Computed values

With DFT (PBEsol), we obtain for hexagonal LaCu2 (space group P6/mmm, No. 191) (+2.4% uniaxial deformation along [0001]) an average lateral strain of -0.636 %. With DFT (PBEsol), we obtain for AlB2-type MgB2 ((11-20) biaxial strain, ε = -0.8%) an out-of-plane strain normal to (11-20) of 0.175 %. With PET-OMAD-S (machine-learned potential), we obtain for RuTe2 (space group Pa-3) a Voigt–Reuss–Hill shear modulus of 69.87 GPa, a polycrystalline Young's modulus (Hill) of 173.3 GPa, a C11 of 227.1 GPa, a C12 of 53.22 GPa, a C44 of 60.35 GPa and a Poisson's ratio (Hill) of 0.240. With PET-OMAD-S (machine-learned potential), we obtain for epsilon-HfH2 (space group I4/mmm) a K_0 of 155 GPa. Calculations on ε-FeSi with DFT (PBEsol) yield an a of 4.406 angstrom, a crystallographic density D_x of 6.518 g/cm^3 and a mean nearest-neighbor separation of 2.260 angstrom. Measurements on it find a = 4.476 Å (FeSi type (B20)) and a density of 6.1 g/cm³ (cubic, 298 K). With MACE-MPA-0 (machine-learned potential), we obtain for SrGa4 (space group I4/mmm) (remark: without LO-TO splitting) a top zone-centre optical mode of 208 cm⁻¹. Calculations on WIr2Ti (space group P4/mmm) with DFT (PBEsol) yield a direction-averaged resistivity scaling figure of merit (ρ_0λ) of 7.274 10⁻¹⁶ Ω m², an in-plane ρ_0 × λ (⊥ c) of 6.892 10⁻¹⁶ Ω m², a bulk resistivity × MFP, c direction of 8.181 10⁻¹⁶ Ω m², a Poisson's ratio (Hill) of 0.314, a longitudinal sound velocity v_l (polycrystalline) of 5.160 km s⁻¹ and a S-wave velocity of the polycrystalline material of 2.686 km s⁻¹. With DFT-LDA, we obtain for antifluorite Na2O a volume of 13 Å³/atom. When it is measured, the volume is 14.25 Å³/atom (diffraction). Calculations on tetragonal CaNi2P2 (space group I4/mmm, No. 139) with DFT (PBEsol) yield a phonon-induced electrical resistivity parallel to the basal plane at room temperature of 16.51 μΩ-cm, a phonon resistivity ρ_ph parallel to c at room temperature of 8.221 μΩ-cm, an electron-phonon interaction constant lambda of 0.251 and an electronic mean free path ℓ at room temperature of 10.98 nm. With r2SCAN meta-GGA, we obtain for YPt5 (space group P6/mmm) a near-Fermi-level density of states (DOS, window half-width ≈ 0.2 eV) of 0.630 states/eV per atom, a Drude ħω_p (rms average over x, y and z) of 5.443 eV, an intraband plasma energy for polarisation parallel to the basal plane of 4.772 eV, a c-axis Drude plasma frequency of 6.583 eV, a direction-averaged resistivity scaling figure of merit (ρ_0λ) of 9.774 10⁻¹⁶ Ω m² and an in-plane ρ_0 × λ (⊥ c) of 12.89 10⁻¹⁶ Ω m². Calculations on tetragonal Al2Ir (space group P4/mmm, No. 123) with DFT (PBEsol) yield a K_0 of 155 GPa. With PBE0, we obtain for orthorhombic FeS2 a calculated lowest direct band-gap energy E_dir of 3.422 eV. With MACE-MPA-0 (machine-learned potential), we obtain for gamma-TiAl (space group P4/mmm, No. 123) (at 10 GPa) a softest optical mode frequency at q = 0 (negative if unstable) of 260.9 cm⁻¹. Calculations on TiCu2Al (space group P2/m) (on the lattice of NiCu2Al) with SCAN yield a near-Fermi-level density of states (DOS, window half-width ≈ 0.2 eV) of 0.634 states/eV per atom. Calculations on Au (at 8 GPa) with DFT (PBEsol) yield an a of 4.027 angstrom, a crystallographic density D_x of 20.04 g/cm^3, a mean nearest-neighbor separation of 2.847 angstrom, a minimum first-shell distance around Au of 2.847 angstrom, a distance from Au to its farthest first-shell neighbor of 2.847 angstrom and a (V − V_0)/V_0 of -4.004 %. In the lab, Au (Fm-3m) at ambient pressure shows a density of 19.32 g/cm³ (cast). In the lab, Au (fcc, Fm-3m) at ambient pressure shows a = 4.079 Å (298 K, X-ray diffraction). Calculations on Al (space group Fm-3m) (+1.6% biaxial strain in the (111) plane, other dimensions held) with DFT (PBEsol) yield a phonon-induced electrical resistivity parallel to the basal plane at room temperature of 2.588 μΩ-cm, a phonon resistivity ρ_ph parallel to c at room temperature of 2.689 μΩ-cm, an electron-phonon interaction constant lambda of 0.456 and an electronic mean free path ℓ at room temperature of 20.32 nm. As measured, unstrained Al (Fm-3m) has a resistivity of 2.8 μΩ cm (bulk value) and an electron–phonon coupling constant of 0.38 (by McMillan's formula, inverted McMillan formula from Tc and the Debye temperature). As measured, unstrained Al (fcc, Fm-3m) has a resistivity of 2.67 μΩ cm.